DFT results

| crystal | symmetry | case | method | atomic volume [Å³/atom] | lab value |
|---|---|---|---|---|---|
| BaRuNi3O8 | #166 | - | DFT (r2SCAN) | 14.0 | - |
| TaIrCu4 | #216 | - | SCAN+rVV10 | 12.2 | - |
| Ti5TaRu6 | Cmmm | -1% biaxial strain in the (100) plane | DFT-PBEsol | 14.2 | - |
| YZnGa | #187 | - | PET-OMAD-S (machine-learned potential) | 19.5 | - |
| La2Fe2SiGe3 | #6 | - | PET-OMat-S (machine-learned potential) | 19.0 | - |
| B2 CoGa | - | - | DFT-PBEsol | 11.5 | volume = 11.98 Å³/atom (diffraction) |
| AuAg | #11 | - | WC | 17.2 | - |
| KrF3 | #14 | under 1.5 GPa pressure | r²SCAN+D3(BJ) | 15.0 | - |